Calculated properties

monoclinic CdHgBi2As2 in Pm
functional: r2SCAN
remark: doubtful: this method may have relaxed the cell to another structure than the given one
density of states within about 0.2 eV of the Fermi energy: 0.276 states/eV per atom

rhombohedral CaSc2TiO6 in R-3
functional: MS1
E_form: -3.45 eV atom⁻¹

cubic Cu7Co in Fm-3m, fixed Rh7Co cell
functional: HSE06
calculated E_g: 0.00 eV

MoRh6Ga in P4/mmm
functional: r2SCAN+SOC
calculated E_g: 0.00 eV

monoclinic Sr2Ni2Ru2Si3Ge in C2, +0.75% equibiaxial strain in (001)
functional: HSE06
density of states within about 0.2 eV of the Fermi energy: 0.243 states/eV per atom
strain energy per atom: 1.196 meV per atom
mean in-plane normal stress in the tension-positive convention: 1.392 GPa

tetragonal HfO2 in P42/nmc, uniaxially strained by +2% along [110], zero transverse strain
functional: r2SCAN
⟨d_NN⟩: 2.068 Å
minimum first-shell distance around Hf: 2.068 Å
longest Hf–X distance (X = first-shell neighbor): 2.068 Å

orthorhombic IrPdO4 in Cmmm, +2.25% equibiaxial strain in (001)
functional: M06-SX
calculated E_g: 0.00 eV

rhombohedral In2Al5As4Bi3 in R3m, -1.6% [1-100] uniaxial strain
functional: MACE-MPA-0 (machine-learned potential)
mean atomic volume: 28.5 Å³ per atom

tetragonal Ir3PtAl4 in P4/mmm
functional: HSE06
calculated E_g: 0.00 eV

tetragonal RbK2WS4 in I-42m
functional: r2SCAN
ρ_calc: 3.326 g cm⁻³
⟨d_NN⟩: 2.595 Å
cell parameter a: 7.710 Å
cell parameter along the c axis: 7.992 Å
average nearest-neighbor distance around K (CN = 4): 3.141 Å
average nearest-neighbor distance around Rb (CN = 4): 3.277 Å

laitakarite (Bi4Se3)
functional: LDA
lowest Γ-point phonon frequency excluding acoustic modes (imaginary reported as negative): 30.04 cm^-1

orthorhombic MgHg2Te3 in Imm2, under 2 GPa pressure
functional: OFR2
mean atomic volume: 32.6 Å³ per atom

hexagonal Ru7Pt in P-6m2
functional: BLYP
density of states within about 0.2 eV of the Fermi energy: 0.878 states/eV per atom

CsNaTe in P-6m2
functional: PBEsol
lowest Γ-point phonon frequency excluding acoustic modes (imaginary reported as negative): 47.30 cm^-1
mean high-frequency relative permittivity: 4.380
mean long-wavelength refractive index: 2.093

monoclinic Zn5NiO6 in C2/m, [100], [010] shear strain component = +1.5%
functional: AM05
net magnetic moment μ: 0.17 μB per atom

monoclinic In4Al3P6Bi in Cm
functional: r2SCAN
remark: doubtful
static k value: 12.6

CaCo2Si2 in I4/mmm, -1.2% biaxial strain in the (001) plane
functional: PBEsol+DMFT
maximum dynamically screened moment of a d shell in the paramagnetic state: 0.073 μ_B
maximum instantaneous local moment of a d shell: 1.343 μ_B
quasiparticle mass renormalisation: 1.197

Ti2S4Br3Cl in P1
functional: HSE06+D3(BJ)
remark: without LO-TO splitting
ω_max(Γ): 617 cm^-1

rhombohedral CaMnSi2O6 in R-3, -2% [11-20] uniaxial strain
functional: PBEsol+DMFT
maximum dynamically screened moment of a d shell in the paramagnetic state: 4.869 μ_B
maximum instantaneous local moment of a d shell: 4.882 μ_B

Al3PAs2 in P3m1, +2.4% biaxial strain in the (0001) plane
functional: r2SCAN
strain energy per atom: 13.87 meV per atom
mean in-plane normal stress in the tension-positive convention: 4.058 GPa

trigonal In3GaP4 in P3m1
functional: HISS+SOC
calculated E_g: 1.67 eV
measured: In0.75Ga0.25P (P63mc): band gap = 1.6 eV (nanostructure, 10 K, photoluminescence assigned to band-to-band emission)

orthorhombic Al6PAs5 in C222, +1.5% equibiaxial strain in (001), other strain components zero
functional: LDA
calculated E_g: 1.35 eV

monoclinic Ga2SeTe2 in Cc, -1% equibiaxial strain in (010)
functional: sX-LDA
calculated E_g: 1.63 eV
measured: unstrained Ga2SeTe2 (defect zincblende with ordered vacancy planes, F-43m): band gap = 1.22 eV (optical transmission and reflectance)

orthorhombic Pd3Au in Cmmm
functional: EAM (force field)
mean atomic volume: 15.3 Å³ per atom

orthorhombic MoRu3 in Pmmn
functional: MS-PBEl
remark: doubtful: it includes the strain energy of another functional's geometry
relative total energy (P63/mmc phase taken as zero): 19.98 meV per atom

monoclinic Cs2TiCl4Br2 in C2/m
functional: vdW-DF2
remark: without LO-TO splitting
ω_max(Γ): 291 cm^-1

RbRhTe2 in R-3m, on the lattice of KRhTe2
functional: r2SCAN
lowest Γ-point phonon frequency excluding acoustic modes (imaginary reported as negative): 74.60 cm^-1

orthorhombic HgZn2SeTe2 in Imm2, +1% [010] uniaxial strain
functional: r2SCAN
remark: without LO-TO splitting
ω_max(Γ): 192 cm^-1

antifluorite Mg2C
functional: HSE06
calculated E_g: 1.40 eV

AgCu3Al2 in Cmmm
functional: EAM (force field)
remark: doubtful: it relaxed to a cell whose proportions differ from the given one's by over 8%
mean atomic volume: 14.7 Å³ per atom

LaLu3N2Se2F2 in Cm, -0.5% biaxial strain in the (010) plane
functional: PET-MAD-S 1.6 (machine-learned potential)
strain energy per atom: 0.443 meV per atom
mean in-plane normal stress in the tension-positive convention: -0.745 GPa

NaTaOCl4 in C2
functional: rVV10
electron band mass: 1.08 mₑ